{"formula": "Ni7Zn3", "sg": "C2/m", "case": "spins ferromagnetic", "xc": "GGA-PBEsol", "formation energy [eV atom⁻¹]": -0.2}
{"formula": "PtPd5As", "sg": "P4/mmm", "xc": "MACE-MPA-0 (machine-learned potential)", "formation energy [eV atom⁻¹]": -0.2}
{"formula": "Ca2VInAl2S8", "sg": "P-42m", "xc": "PET-OMat-S (machine-learned potential)", "formation energy [eV atom⁻¹]": -1.2}
{"formula": "TaFeNi2", "sg": "P4/mmm", "xc": "GGA-PBEsol", "formation energy [eV atom⁻¹]": -0.3}
{"formula": "CoGe2", "sg": "I4/mcm", "xc": "HSE06 hybrid DFT", "formation energy [eV atom⁻¹]": 0.1}
{"formula": "Pb2SnZnTe4", "sg": "R-3m", "xc": "GGA-PBEsol", "formation energy [eV atom⁻¹]": -0.3}
{"formula": "D0c Pt3Al", "xc": "r2SCAN meta-GGA", "remark": "doubtful: it includes the strain energy of another functional's geometry", "formation energy [eV atom⁻¹]": -0.7, "expt.": "Pt3Al (P4/mbm): formation enthalpy -280 kJ/mol (quoted from the de Boer 1988 and Pretorius 1991 compilations)"}
{"formula": "CsNaGeF6", "sg": "P312", "xc": "PET-MAD-S 1.6 (machine-learned potential)", "formation energy [eV atom⁻¹]": -3.0}
{"formula": "TaCoPtAl", "sg": "F-43m", "xc": "BLYP", "formation energy [eV atom⁻¹]": -0.5}
{"formula": "UAs", "sg": "Pm-3m", "xc": "SevenNet-l3i5 (machine-learned potential)", "formation energy [eV atom⁻¹]": -0.6, "expt.": "UAs (Fm-3m): formation enthalpy -234.3 kJ/mol (298.15 K, National Bureau of Standards selected thermochemical value)"}
{"formula": "VB2", "sg": "R-3m", "xc": "optB88-vdW", "remark": "doubtful: it includes the strain energy of another functional's geometry", "formation energy [eV atom⁻¹]": -0.6, "expt.": "VB2 (P6/mmm): formation enthalpy -212 kJ/mol (at 298 K, by solute-solvent drop calorimetry)"}
{"formula": "Na2TiFCl4", "sg": "P4/mmm", "xc": "DFT-LDA", "remark": "doubtful: it includes the strain energy of another functional's geometry", "formation energy [eV atom⁻¹]": -2.3}